Computed values

Th3P4-type La₃Te₄ (r2SCAN+rVV10 optimized structure) was studied in LAK, where its calculated band gap Eg equals 0.00 eV.
aurous iodide [P4₂/ncm, no. 138] was studied in HSE06+D3, where its calculated band gap Eg equals 2.28 eV.
In₂Na₂GeSe₆ [Cc, no. 9] was studied in r²SCAN+D4, where its calculated band gap Eg equals 1.84 eV. As measured, In2Na2GeSe6 (Cc) has a band gap of 2.47 eV (powder, UV-vis-NIR diffuse reflectance).
Within PBEsol with its own U and V, Ni2Mo3O8 [P63mc] (on the r2SCAN+U structure) is found to have a calculated band gap Eg of 2.87 eV. Experiment gives it a band gap of 1.7 eV (polar hexagonal A2Mo3O8 (kamiokite type), single crystal, optical transmittance).
Within rev-vdW-DF2, Ga₅Ba₄LiSe₁₂ [P4̄2₁c, no. 114] is found to have a calculated band gap Eg of 1.72 eV.
Within HSE06 hybrid DFT, orthorhombic ZnSiN2 [Pna21] (on the r2SCAN structure) is found to have a calculated band gap Eg of 4.86 eV.
Within r²SCANh, delafossite copper aluminum dioxide [R3̄m, no. 166] is found to have a calculated band gap Eg of 3.17 eV.
rocksalt barium monotelluride (r2SCAN+rVV10 optimized structure) was studied in CAM-B3LYP, where its calculated band gap Eg equals 4.94 eV.
Within r2SCAN meta-GGA, Rb₃Sb₂Br₉ [P3̄m1, no. 164] is found to have a calculated band gap Eg of 2.06 eV. As measured, it has an optical gap of 2.48 eV.
InGdBa₂Te₅ [Cmc2₁, no. 36] was studied in rev-vdW-DF2, where its calculated band gap Eg equals 0.58 eV.
Within PBE0, Pb₂RbCl₅ [P2₁/c, no. 14] is found to have a calculated band gap Eg of 5.34 eV. Experiment gives it a band gap of 4.83 eV (monoclinic).
Within r²SCANh, anatase TiO2 [I41/amd] is found to have a calculated band gap Eg of 3.40 eV. Experiment gives it a band gap of 3.2 eV (anatase, bulk).
zinc-blende AlP [F-43m] was studied in revPBE+D3, where its calculated band gap Eg equals 1.59 eV. Experimentally, AlP (F-43m) has a band gap of 2.42 eV (cubic).
rhodium triantimonide [Im3̄, no. 204] (using the r²SCAN-relaxed structure) was studied in r²SCAN with its own U and V, where its calculated band gap Eg equals 0.00 eV.
Tl₂TeBr₆ [P4/mnc, no. 128] (r2SCAN+rVV10 optimized structure) was studied in G₀W₀@r²SCAN, plus r²SCAN's shift by spin-orbit coupling, where its calculated band gap Eg equals 3.07 eV. When Tl2TeBr6 (P4/mnc) is measured, the optical gap is 2.06 eV (optical).
Cu2MgSiS4 [Pmn21] (on the r2SCAN structure) was studied in PBE0, where its calculated band gap Eg equals 3.77 eV. In the lab, it shows a band gap of 3.2 eV (orthorhombic).
Within HSEsol, gahnite (zinc aluminate) is found to have a calculated band gap Eg of 6.07 eV.
Li₂MoO₆Te [P2₁/c, no. 14] was studied in LAK, where its calculated band gap Eg equals 3.43 eV.
orthorhombic ZnSb [Pbca] was studied in optB88-vdW, where its calculated band gap Eg equals 0.00 eV. Measurements on it find a band gap of 0.5 eV (298 K).
europium hexaboride [Pm3̄m, no. 221] was studied in r²SCAN0, where its calculated band gap Eg equals 0.00 eV.
Within r²SCAN0, CsDyCdSe3 [Cmcm] (remark: 4f levels left out) is found to have a calculated band gap Eg of 4.09 eV. When CsDyCdSe3 (Cmcm) is measured, the band gap is 2.51 eV (single crystal, (001) face).
Within evGW0, In₃Ru [P4₂/mnm, no. 136] (using the r²SCAN-relaxed structure) is found to have a calculated band gap Eg of 0.54 eV.
tetrachlorotitanium [P2₁/c, no. 14] was studied in HSE06 hybrid DFT (remark: it relaxed far from the starting structure), where its calculated band gap Eg equals 4.98 eV.
Within G₀W₀@r²SCAN, KBOC [R3m, no. 160] (using the r²SCAN-relaxed structure) is found to have a calculated band gap Eg of 8.95 eV.
chalcopyrite lithium indium ditelluride (r2SCAN+rVV10 optimized structure) was studied in QSGW, where its calculated band gap Eg equals 3.11 eV. Experimentally, it has a band gap of 1.5 eV (tetragonal, direct).
SnGa₄Ba₄Se₁₂ [P4̄2₁c, no. 114] (r2SCAN+rVV10 optimized structure) was studied in HSE06 hybrid DFT, where its calculated band gap Eg equals 2.41 eV. In experiments on it, the band gap is 2.16 eV (tetragonal).
Ho₂Ba₃P₄S₁₆ [Pbcn, no. 60] was studied in r2SCAN meta-GGA (remark: 4f levels left out), where its calculated band gap Eg equals 2.74 eV.
Within PBE0, cubic CsSnCl3 [Pm-3m] (on the r2SCAN+rVV10 structure) is found to have a calculated band gap Eg of 1.62 eV. Experiment gives it an optical gap of 2.83 eV (at room temperature, by diffuse reflectance, on a powder).
PdK₂Se₁₀ [Pbam, no. 55] was studied in HSE06 hybrid DFT, where its calculated band gap Eg equals 1.84 eV.
Within r²SCANh, orthorhombic indium orthovanadate (using the r²SCAN-relaxed structure) is found to have a calculated band gap Eg of 4.46 eV.
Pb₂V₂O₁₁Se₂ [P1̄, no. 2] (using the r²SCAN-relaxed structure) was studied in DD-RSH-CAM with spin-orbit coupling, where its calculated band gap Eg equals 4.65 eV. Experimentally, Pb2V2O11Se2 (triclinic) has a band gap of 2.39 eV.
double perovskite barium nickel tungstate was studied in r²SCAN0, where its calculated band gap Eg equals 5.72 eV. Experimentally, it has a band gap of 3.2 eV (powder, UV-visible diffuse reflectance).